compound & space group & system & theory & remark & result & observed \\
\hline
Ag2In2Te3S & C2 & - & DFT-HSE06 & - & calculated band gap 1.06 eV & - \\
Zn3MnS4 & I-42m & - & DFT-r2SCAN & without LO-TO splitting & highest zone-center phonon frequency 333 cm⁻¹ & - \\
Zr$_5$Si$_3$B & P6$_3$/mcm & (11$\bar{2}$0)-oriented surface & DFT-r2SCAN & - & work function 4.20 eV & - \\
ScHf$_4$N$_4$ & I4/m & - & DFT-r2SCAN & - & formation energy -1.75 eV per atom & - \\
Ti$_3$GaN & Cmcm & - & DFT-r2SCAN & - & phonon-limited resistivity at 300 K along the best direction 15.63 μΩ cm; ratio of the highest to the lowest resistivity by direction 6.72; phonon-limited resistivity at 77 K by Ziman's formula in r2SCAN 2.72 μΩ cm; rise of the phonon-limited resistivity with temperature at 300 K in r2SCAN 0.410 % per K; Drude lifetime of the electrons at 300 K in r2SCAN 11.7 fs; plasma energy in r2SCAN 3.73 eV & - \\
Ba$_2$Ni$_2$I & P$\bar{6}$m2 & - & r2SCAN, with independent particles & - & film's extinction coefficient k at 248 nm 0.91; film's refractive index n at 248 nm 1.89 & - \\
CdZn$_2$Te$_3$ & Cc & - & HSEsol & - & electronic permittivity 7.40; lowest optical vibration at Γ 37 cm⁻¹; highest vibration at Γ, with the longitudinal shift 203 cm⁻¹ & - \\
La$_2$GaN$_3$ & C2/c & - & HSE06 with spin-orbit coupling where it matters, averaged at 300 K, over all directions & - & mean hole mass in HSE06 1.01 mₑ & - \\
Li$_4$Mn$_3$Fe$_3$Sb$_2$O$_{16}$ & P1 & - & derived from displacements and Berry phases for the dielectric response (r2SCAN+U) & - & mean frequency of the polar vibrations 330 cm⁻¹ & - \\
Sc$_3$RuSi$_3$ & C2/m & spin-orbit: if heavy & DFT-r2SCAN & - & logarithmic mean energy of the phonons that couple 24.2 meV; product of λ and the phonons' mean square energy in r2SCAN, with any correction for spin-orbit coupling 211 meV² & - \\
β′-MoO$_3$ & P2$_1$/c & - & r2SCAN+U & - & lattice thermal conductivity along a at 300 K by the Boltzmann equation in r2SCAN+U 7.52 W/(m K); lattice thermal conductivity along b at 300 K by the Boltzmann equation in r2SCAN+U 3.47 W/(m K); lattice thermal conductivity along c at 300 K by the Boltzmann equation in r2SCAN+U 4.97 W/(m K); lattice thermal conductivity in its best direction at 300 K by the Boltzmann equation in r2SCAN+U 7.52 W/(m K); free path beyond which half of the heat is carried at 300 K by the Boltzmann equation in r2SCAN+U 9.1 nm; mean lattice thermal conductivity with one isotope of each element at 300 K by the Boltzmann equation in r2SCAN+U 4.73 W/(m K) & - \\
Cu2MgSiTe4 & I-42m & (103) surface & r2SCAN+rVV10 & - & surface energy 0.55 J/m² & - \\
Pd3Pb2Te2 & Pmmn & - & r2SCAN+rVV10 & - & density 9.93 g/cm³; energy above competing phases 7 meV/atom; cohesive energy 3.91 eV/atom; states at Fermi level 0.23 per eV per atom & density = 10.18 g/cm³ (pašavaite, calculated from X-ray cell) \\
Ho$_5$Pt$_2$Te$_2$ & Cmcm & - & DFT-HSE06 & - & formation energy -1.23 eV per atom & - \\
Sr$_3$Au$_4$Si$_4$ & Immm & - & DFT-r2SCAN & - & net magnetic moment 0.00 μB per atom & - \\
Ca$_6$GeO$_8$ & Fm$\bar{3}$m & - & DFT-HSE06 & with a line 84% as strong at 307 cm⁻¹ & frequency of the strongest infrared line in HSE06 274 cm⁻¹ & - \\
Hf$_2$TiN$_2$ & R$\bar{3}$m & - & isotropic Eliashberg theory in r2SCAN & - & superconducting temperature by isotropic Eliashberg theory 0.0 K & - \\
PtAu & P4/mmm & (100)-oriented surface & DFT-r2SCAN & - & surface energy 1.26 J/m² & - \\
SrCu(TeO$_3$)$_2$ & C2/c & - & r2SCAN+U & - & free path beyond which half of the heat is carried at 300 K by the Boltzmann equation in r2SCAN+U 13.3 nm; share of the heat-carrying phonons' scattering that is by four-phonon collisions at 300 K by the Boltzmann equation in r2SCAN+U 10.4 % & - \\
Y$_2$CoIn$_8$ & P4/mmm & (112)-oriented surface & DFT-r2SCAN & - & surface energy 0.89 J/m² & - \\
rhombohedral Al$_4$C$_3$ & R$\bar{3}$m & - & r2SCAN+rVV10 & - & density 2.99 g/cm³; energy above competing phases -225 meV/atom; cohesive energy 5.67 eV/atom & density = 2.95 g/cm³ (D71) \\
Ra$_2$IrO$_5$ & Pnma & - & DFT-r2SCAN & - & volume 16.0 Å³ per atom & - \\
CrMnAs$_2$ & Pmn2$_1$ & (121)-oriented surface & DFT-r2SCAN & - & surface energy 0.98 J/m² & - \\
clinopyroxene CaMgSi$_2$O$_6$ & - & - & DFT-HSE06 & - & volume 11.1 Å³ per atom & volume = 10.93 Å³/atom (10 K, diffraction) \\
ZnAlSbTe & R3m & - & r2SCAN+rVV10 & - & lattice thermal conductivity along a at 300 K by the Boltzmann equation in r2SCAN 16.85 W/(m K); lattice thermal conductivity along b at 300 K by the Boltzmann equation in r2SCAN 16.85 W/(m K); lattice thermal conductivity along c at 300 K by the Boltzmann equation in r2SCAN 15.06 W/(m K); free path beyond which half of the heat is carried at 300 K by the Boltzmann equation in r2SCAN 93.9 nm; mean lattice thermal conductivity with one isotope of each element at 300 K by the Boltzmann equation in r2SCAN 16.84 W/(m K); share of the heat-carrying phonons' scattering that is by four-phonon collisions at 300 K by the Boltzmann equation in r2SCAN 15.7 % & - \\
Ti3GeN2 & P63/mmc & (10-12) surface & DFT-r2SCAN & - & surface energy 1.77 J/m² & - \\
ZnO & F-43m & - & r2SCAN, of the electrons alone, at long wavelengths & - & birefringence 0.000; refractive index 2.119 & ZnO (hexagonal, P63mc): size of the birefringence = 0.016 (at 589 nm); ZnO (wurtzite, P63mc): refractive index = 2.029 (one of two listed values) \\
SrTe3O8 & C2/c & - & DFT-r2SCAN & - & mean linear thermal expansion at 300 K in the full quasi-harmonic approximation by r2SCAN 11.6 10⁻⁶/K; share of the positive part of the expansion at 300 K that modes with a negative Grüneisen parameter cancel, by r2SCAN 4 %; lowest thermal expansion in any direction at 300 K by r2SCAN 8.2 10⁻⁶/K; highest thermal expansion in any direction at 300 K by r2SCAN 13.2 10⁻⁶/K & - \\
cubic pyrochlore Y$_2$Ge$_2$O$_7$ & - & - & DFT-r2SCAN & - & lattice thermal conductivity in its best direction at 300 K by the Boltzmann equation in r2SCAN 7.80 W/(m K) & - \\
YPt$_7$Ge$_2$ & I4/mmm & - & linear response in r2SCAN & - & electron-phonon coupling λ in r2SCAN 0.18 & - \\
Zn$_2$ScSbO$_6$ & R3 & - & r2SCANh & - & electronic permittivity 4.01; lowest optical vibration at Γ 129 cm⁻¹; highest vibration at Γ, with the longitudinal shift 715 cm⁻¹ & - \\
SrPtSn & Pnma & (210)-oriented surface & DFT-r2SCAN & - & surface energy 0.78 J/m² & - \\